{"compound": "ordered Sc0.5Al0.5N", "space_group": "P4/mmm, No. 123", "system": "-1% uniaxial strain along [100]", "method": "RPBE", "remark": "without LO-TO splitting", "top optical phonon [cm⁻¹]": 600}
{"compound": "Mn4GeS8", "space_group": "F-43m, No. 216", "method": "PET-OMat-S (machine-learned potential)", "remark": "without LO-TO splitting", "top optical phonon [cm⁻¹]": 439}
{"compound": "NiSi2", "space_group": "Fm-3m", "system": "+0.75% shear strain between [001] and [110]", "method": "GGA-PBE", "remark": "without LO-TO splitting", "top optical phonon [cm⁻¹]": 316}
{"compound": "In10P8SbAs", "space_group": "Pm, No. 6", "method": "GFN1-xTB (tight binding)", "remark": "without LO-TO splitting", "top optical phonon [cm⁻¹]": 349}
{"compound": "zinc-blende cadmium selenide", "system": "+2% biaxial strain in the (001) plane", "method": "bond-order (force field)", "remark": "without LO-TO splitting", "top optical phonon [cm⁻¹]": 222, "observed": "unstrained CdSe (zincblende, F-43m): zone-centre TO phonon = 169 cm⁻¹ (300 K)"}
{"compound": "MgSnSeTe", "space_group": "P3m1, No. 156", "method": "PET-MAD-S 1.6 (machine-learned potential)", "remark": "without LO-TO splitting", "top optical phonon [cm⁻¹]": 239}
{"compound": "Zr3CN2", "space_group": "C2/m, No. 12", "method": "PET-OMat-S (machine-learned potential)", "remark": "without LO-TO splitting", "top optical phonon [cm⁻¹]": 574}
{"compound": "TiPbBa2O6", "space_group": "Fm-3m, No. 225", "method": "GGA-PBEsol", "remark": "without LO-TO splitting", "top optical phonon [cm⁻¹]": 731}
{"compound": "Pb3BiCs2", "space_group": "R-3m, No. 166", "method": "revPBE", "remark": "without LO-TO splitting", "top optical phonon [cm⁻¹]": 70}
{"compound": "cubic strontium titanium oxide", "space_group": "Pm-3m, No. 221", "system": "-0.5% uniaxial strain along [001]", "method": "GGA-PBEsol", "remark": "without LO-TO splitting", "top optical phonon [cm⁻¹]": 543, "observed": "unstrained SrTiO3 (cubic perovskite, Pm-3m): highest zone-centre phonon = 546 cm⁻¹ (earlier experimental reports)"}
{"compound": "strontium bromide", "space_group": "P42/mnm, No. 136", "system": "on the lattice of CaBr2", "method": "r²SCAN", "remark": "without LO-TO splitting", "top optical phonon [cm⁻¹]": 206}
{"compound": "zinc-blende aluminium phosphide", "space_group": "F-43m, No. 216", "method": "LDA", "remark": "without LO-TO splitting", "top optical phonon [cm⁻¹]": 439, "observed": "zone-centre TO phonon = 439 cm⁻¹ (sphalerite, 298 K)"}
{"compound": "Ga3P2As", "space_group": "P3m1, No. 156", "method": "GGA-PBE", "remark": "without LO-TO splitting", "top optical phonon [cm⁻¹]": 354}
{"compound": "zinc silicon nitride", "space_group": "P-6m2, No. 187", "method": "PET-MAD-S 1.6 (machine-learned potential)", "remark": "without LO-TO splitting", "top optical phonon [cm⁻¹]": 735}
{"compound": "AlIr2Mg", "space_group": "Fm-3m, No. 225", "system": "on the lattice of MgIr2Si", "method": "GGA-PBEsol", "remark": "without LO-TO splitting", "top optical phonon [cm⁻¹]": 389}
{"compound": "IrSi", "space_group": "Pm-3m", "method": "GGA-PBEsol", "remark": "without LO-TO splitting", "top optical phonon [cm⁻¹]": 192}